Simulation summary

MoTa$_{4}$N$_{4}$Cl$_{4}$ in P3m1, #156 | PBE | N(E) within ~0.4 eV of E$_{F}$ 0.463 states/eV per atom
Cu5AgSn2 in Pmm2 | BLYP | cell volume per atom 16.8 Å³/atom
zinc blende Sn$_{0.5}$Ge$_{0.5}$ | PBE | cell volume per atom 30.2 Å³/atom
Pd$_{2}$CaAs$_{2}$ in I4/mmm, #139, -4.5% isotropic strain within the (001) plane | rSCAN | computed bandgap 0.00 eV; vs observed: unstrained Pd2CaAs2 (ThCr2Si2 type, collapsed tetragonal, I4/mmm): band gap = 0 eV (a metal, no gap)
PtNi3SiGe3 in Pm, +4.5% shear strain between [100] and [010] | MACE-MPA-0 (machine-learned potential) | ΔE vs. the undeformed cell 7.656 meV atom⁻¹ | σ$_{shear}$ 3.830 GPa
V$_{3}$As$_{2}$Se$_{3}$ in P-62m, #189 | PET-OMat-S (machine-learned potential) (remark: not the ground state) | isotropic shear modulus μ (Hill approximation) 23.11 GPa | E$_{VRH}$ 62.24 GPa | C11 159.4 GPa | C12 82.51 GPa | C13 33.25 GPa | C33 69.33 GPa
WVS2Se2, nanosheet | PBEsol (remark: doubtful) | E$_{vac}$ − E$_{F}$ 4.74 eV
Nb$_{3}$HfO$_{8}$ in I-42m, #121 | SevenNet-l3i5 (machine-learned potential) | cell volume per atom 11.2 Å³/atom
BiInSe2Te in R3m | PBEsol | harmonic mean of the directional hole effective masses 0.409 m_e
CdHgS2 in P-4m2 | LDA | cell volume per atom 24.6 Å³/atom
TiVTa$_{2}$Si$_{4}$ in Pmm2, #25 | PET-OMAD-S (machine-learned potential) | K$_{0}$ 173 GPa
NiCo$_{2}$FeB$_{2}$ in Cm, #8 | PET-OMat-S (machine-learned potential) (remark: without LO-TO splitting) | highest Γ-point phonon frequency 517 cm-1
CuPdLa$_{2}$Sb$_{4}$ in P-4m2, #115, +1.5% isotropic strain within the (001) plane | PBEsol | cell volume per atom 24.7 Å³/atom
Mo$_{2}$WSi$_{6}$ in C222, #21, uniaxial strain ∥ [010]: +1.6%, transverse dimensions constant | PBEsol | mean NN distance 2.562 Å | minimum distance from Mo to its nearest neighbors 2.570 Å | distance from Mo to its farthest first-shell neighbor 2.678 Å
carbon dioxide in P4$_{2}$/mnm, #136 | LDA | computed bandgap 0.61 eV
ordered W$_{0.5}$Mo$_{0.5}$N in Pmm2, #25 | LDA (VWN) | N(E) within ~0.2 eV of E$_{F}$ 0.512 states/eV per atom | ⟨v$_{F}$⟩ 5.590 10⁵ m/s
ordered Hf$_{0.5}$Zr$_{0.5}$O$_{2}$ in P-4m2, #115, uniaxial [110] strain of +1% | HSE06@PBE | computed bandgap 6.20 eV
IrPtAu2 in P-6m2 | LDA | cell volume per atom 15.6 Å³/atom
ordered Sn$_{0.25}$Ge$_{0.25}$Si$_{0.5}$O$_{2}$ in Cmm2, #35, uniaxial strain ∥ [100]: +3.6%, transverse dimensions constant | HSE06@PBE | computed bandgap 3.94 eV
molybdenum monophosphide in P6$_{3}$/mmc, #194, optimized from the NiAs prototype | WC | formation energy -0.69 eV/atom
omeiite (OsAs2) in Pnnm, +0.5% biaxial strain in the (010) plane | PBE | cell volume per atom 17.5 Å³/atom; vs observed: unstrained OsAs2 (Pnnm): volume = 16.82 Å³/atom (diffraction)
MgCoGeO4 in Imma | PBEsol | lattice parameter along the a axis 5.870 Å | cell parameter along the b axis 5.880 Å | length of lattice vector c 8.334 Å | ρ 5.076 g/cc | mean NN distance 1.928 Å | minimum distance from O to its nearest neighbors 1.863 Å
antimony selenide iodide in Pnma, #62, uniaxial [100] strain of +0.5% | PBE+D3(BJ) | lattice parameter along the a axis 8.671 Å | cell parameter along the b axis 4.108 Å | length of lattice vector c 10.37 Å | ρ 5.892 g/cc | mean NN distance 2.818 Å | minimum distance from I to its nearest neighbors 3.151 Å; vs observed: SbSeI (Pnma): a = 8.708, b = 4.131, c = 10.422 Å (on the paper's own axes); unstrained SbSeI (Pnma): density = 5.88 g/cm³ (298 K, X-ray)
ordered Nb$_{0.5}$Ta$_{0.5}$Si in P4/mmm, #123 | PET-OMat-S (machine-learned potential) | isotropic shear modulus μ (Hill approximation) 42.24 GPa | E$_{VRH}$ 115.5 GPa | C11 201.4 GPa | C12 171.9 GPa | C13 57.62 GPa | C33 323.9 GPa